Calculated properties

| crystal | symmetry | system | theory | remark | result | observed |
|---|---|---|---|---|---|---|
| Al2ScIn3N6 | No. 157 | - | PET-OMat-S (machine-learned potential) | - | elastic constant C44 64.81 GPa; Poisson's ratio (Hill average) 0.291; longitudinal speed of sound in a polycrystal 6.675 km/s; transverse speed of sound in a polycrystal 3.623 km/s; elastic Debye temperature 501.1 K | - |
| Zn3HgS3Se | No. 156 | - | DFT-PBE | - | elastic constant C44 20.64 GPa; Poisson's ratio (Hill average) 0.317; longitudinal speed of sound in a polycrystal 4.195 km/s; transverse speed of sound in a polycrystal 2.171 km/s; elastic Debye temperature 256.2 K | - |
| ZrTiBa2O6 | No. 123 | on the lattice of Ba2HfZrO6 | SevenNet-l3i5 (machine-learned potential) | - | elastic constant C44 84.08 GPa; Poisson's ratio (Hill average) 0.234; longitudinal speed of sound in a polycrystal 6.443 km/s; transverse speed of sound in a polycrystal 3.798 km/s; elastic Debye temperature 506.5 K | - |
| PbLi4Se2I2 | No. 123 | - | MACE-MPA-0 (machine-learned potential) | - | elastic constant C44 9.28 GPa; Poisson's ratio (Hill average) 0.314; longitudinal speed of sound in a polycrystal 3.225 km/s; transverse speed of sound in a polycrystal 1.681 km/s; elastic Debye temperature 182.7 K | - |
| VTa2N3 | No. 187 | - | PET-OMat-S (machine-learned potential) | - | elastic constant C44 220.0 GPa; Poisson's ratio (Hill average) 0.245; longitudinal speed of sound in a polycrystal 6.827 km/s; transverse speed of sound in a polycrystal 3.965 km/s; elastic Debye temperature 603.2 K | - |
| Cu | Fm-3m | - | DFT-r2SCAN | - | elastic constant C44 91.96 GPa; Poisson's ratio (Hill average) 0.343; longitudinal speed of sound in a polycrystal 5.109 km/s; transverse speed of sound in a polycrystal 2.500 km/s; elastic Debye temperature 371.2 K | C44 75.7 GPa (single crystal, 298 K), Poisson's ratio 0.34 (isotropic), longitudinal speed of sound 4759 m/s (annealed), transverse speed of sound 2.26 km/s (polycrystal, 293 K), Debye temperature 315 K (fcc, mean value) |
| Ga3P2As | No. 119 | - | GFN1-xTB (tight binding) | - | elastic constant C44 44.22 GPa; Poisson's ratio (Hill average) 0.271; Vickers hardness (empirical estimate) 5.318 GPa; longitudinal speed of sound in a polycrystal 5.179 km/s; transverse speed of sound in a polycrystal 2.905 km/s; elastic Debye temperature 338.7 K | - |
| Pt | Fm-3m | - | DFT-PBEsol | - | elastic constant C44 76.83 GPa | C44 76.5 GPa (fcc) |
| GaYN2 | No. 123 | at 3 GPa | DFT-PBE | - | elastic constant C44 103.2 GPa | - |
| Rh | Fm-3m | - | rSCAN | - | elastic constant C44 196.5 GPa; Poisson's ratio (Hill average) 0.259; longitudinal speed of sound in a polycrystal 6.340 km/s; transverse speed of sound in a polycrystal 3.618 km/s; elastic Debye temperature 499.8 K | C44 184 GPa (fcc, 300 K), Poisson's ratio 0.26 (fcc), longitudinal speed of sound 6194 m/s (fcc), transverse speed of sound 3.64 km/s (polycrystal), Debye temperature 512 K (compiled low-temperature limit) |
| NiPt2Fe9 | No. 123 | - | EAM (force field) | doubtful: it relaxed to a cell whose proportions differ from the given one's by over 8% | elastic constant C44 125.1 GPa; Poisson's ratio (Hill average) 0.322; longitudinal speed of sound in a polycrystal 5.290 km/s; transverse speed of sound in a polycrystal 2.711 km/s; elastic Debye temperature 400.0 K | - |
| TiZnCu2Se4 | No. 121 | - | PET-MAD-S 1.6 (machine-learned potential) | - | elastic constant C44 23.95 GPa; Poisson's ratio (Hill average) 0.377; longitudinal speed of sound in a polycrystal 4.177 km/s; transverse speed of sound in a polycrystal 1.859 km/s; elastic Debye temperature 223.1 K | - |
| Ga2AlLi2As | No. 156 | - | PET-OMAD-S (machine-learned potential) | - | elastic constant C44 25.52 GPa | - |
| Ga3In3Sc2O12 | No. 146 | - | MACE-MPA-0 (machine-learned potential) | - | elastic constant C44 61.53 GPa; Poisson's ratio (Hill average) 0.318; longitudinal speed of sound in a polycrystal 6.470 km/s; transverse speed of sound in a polycrystal 3.345 km/s; elastic Debye temperature 491.6 K | - |
| Co2NCl | No. 156 | - | PET-OMat-S (machine-learned potential) | - | elastic constant C44 31.47 GPa; Poisson's ratio (Hill average) 0.346; longitudinal speed of sound in a polycrystal 4.799 km/s; transverse speed of sound in a polycrystal 2.329 km/s; elastic Debye temperature 332.4 K | - |
| Zn6CdMgS8 | No. 111 | - | SevenNet-0 (machine-learned potential) | - | elastic constant C44 36.69 GPa; Poisson's ratio (Hill average) 0.321; longitudinal speed of sound in a polycrystal 5.165 km/s; transverse speed of sound in a polycrystal 2.652 km/s; elastic Debye temperature 319.0 K | - |
| AlHf4ScN2 | No. 187 | - | MACE-MPA-0 (machine-learned potential) | - | elastic constant C44 67.14 GPa | - |
| Ge4SSe3 | No. 123 | - | DFT-PBEsol | - | elastic constant C44 32.65 GPa; Poisson's ratio (Hill average) 0.203; longitudinal speed of sound in a polycrystal 4.937 km/s; transverse speed of sound in a polycrystal 3.015 km/s; elastic Debye temperature 359.8 K | - |
| SnMoS3Se | No. 156 | - | rVV10 | - | elastic constant C44 10.65 GPa | - |
| SrPd2Ga2 | I4/mmm | - | MACE-MPA-0 (machine-learned potential) | - | elastic constant C44 26.35 GPa; Poisson's ratio (Hill average) 0.333; longitudinal speed of sound in a polycrystal 3.513 km/s; transverse speed of sound in a polycrystal 1.756 km/s; elastic Debye temperature 213.1 K | - |
| Al5Sb3As2 | No. 119 | - | PET-OMat-S (machine-learned potential) | - | elastic constant C44 40.76 GPa; Poisson's ratio (Hill average) 0.258; Vickers hardness (empirical estimate) 4.788 GPa; longitudinal speed of sound in a polycrystal 4.972 km/s; transverse speed of sound in a polycrystal 2.838 km/s; elastic Debye temperature 311.4 K | - |
| Pb3Ag2 | No. 164 | - | PET-OMat-S (machine-learned potential) | - | elastic constant C44 9.15 GPa | - |
| AgCrS2 | R3m | - | DFT-r2SCAN | - | elastic constant C44 21.80 GPa; largest spin moment on one atom 3.042 μB; Poisson's ratio (Hill average) 0.331; longitudinal speed of sound in a polycrystal 5.058 km/s; transverse speed of sound in a polycrystal 2.541 km/s; elastic Debye temperature 322.1 K | ordered moment 2.66 μB (for Cr, 1.5 K, neutron powder diffraction) |
| NiRuSi4 | No. 123 | - | MACE-MPA-0 (machine-learned potential) | doubtful: it relaxed to a cell whose proportions differ from the given one's by over 8% | elastic constant C44 39.35 GPa; Poisson's ratio (Hill average) 0.423; longitudinal speed of sound in a polycrystal 6.230 km/s; transverse speed of sound in a polycrystal 2.269 km/s; elastic Debye temperature 315.6 K | - |
| In3AlGa4As8 | No. 160 | - | DFT (LDA) | - | elastic constant C44 30.87 GPa | - |
| Ge3S2Se | No. 164 | - | DFT-PBEsol | - | elastic constant C44 73.28 GPa; Poisson's ratio (Hill average) 0.204; longitudinal speed of sound in a polycrystal 5.255 km/s; transverse speed of sound in a polycrystal 3.203 km/s; elastic Debye temperature 389.2 K | - |
| SnMgSc2O6 | No. 187 | - | MACE-MPA-0+D3(BJ) (machine-learned potential) | - | elastic constant C44 67.12 GPa | - |
| Al2Ga3BiN6 | No. 156 | - | PET-MAD-S 1.6 (machine-learned potential) | - | elastic constant C44 11.02 GPa | - |
| Mg3Zn2O5 | R-3m | - | SevenNet-l3i5 (machine-learned potential) | - | elastic constant C44 58.73 GPa | - |
| LiGaSe2 | R3m | - | SevenNet-0 (machine-learned potential) | - | elastic constant C44 10.50 GPa | - |
| B2 ZrRu | Pm-3m | - | DFT-r2SCAN | - | elastic constant C44 69.52 GPa; melting point 2422 K; Poisson's ratio (Hill average) 0.301; longitudinal speed of sound in a polycrystal 5.820 km/s; transverse speed of sound in a polycrystal 3.106 km/s; elastic Debye temperature 399.1 K | melting point 2403 K |
| In3P2As | No. 119 | - | GFN1-xTB (tight binding) | - | elastic constant C44 25.17 GPa; Poisson's ratio (Hill average) 0.354; Vickers hardness (empirical estimate) 3.038 GPa; longitudinal speed of sound in a polycrystal 4.256 km/s; transverse speed of sound in a polycrystal 2.021 km/s; elastic Debye temperature 225.5 K | - |